Calculated properties

formula; space group; system; theory; remark; average volume per atom [Å³ per atom]; observed
orthorhombic ordered Sn0.5Ge0.5Sc2Te4; C222, No. 21; (001) in-plane biaxial strain of +1%; DFT (PBE); -; 30.6; -
Nb2O5; P2/m; -; DFT (PBEsol); -; 13.7; Nb2O5 (C2/c): volume = 11.91 Å³/atom (diffraction)
cubic K2MgPbO4; F-43m, No. 216; -; MACE-MPA-0 (machine-learned potential); -; 24.1; -
monoclinic YInB2N4; Cm, No. 8; -; DFT (PBE); -; 12.8; -
orthorhombic NiAuRuAl; Pmmm, No. 47; under 9 GPa; DFT (PBEsol); -; 12.9; -
monoclinic Au2CuSn; C2/m, No. 12; under 0.5 GPa; MACE-MPA-0 (machine-learned potential); -; 18.4; -
monoclinic CoPdNi2Si8; Cm, No. 8; under 6 GPa; PET-OMat-S (machine-learned potential); -; 13.3; -
cubic TlAlO2; Fd-3m, No. 227; -; DFT (PBE); -; 16.6; TlAlO2 (R-3m): volume = 14.90 Å³/atom (diffraction)
hexagonal ordered W0.5Mo0.5SSe; P-6m2, No. 187; -; GFN1-xTB (tight binding); doubtful: it relaxed to a cell whose proportions differ from the given one's by over 8%; 18.2; -
rhombohedral Cd2AsI; R3m, No. 160; -; DFT-LDA; -; 31.0; -
In4Te2SeS; P3m1; -; PBE+D3(BJ); -; 31.4; -
hexagonal WTaTe4; P-6m2, No. 187; -; rev-vdW-DF2; -; 26.2; -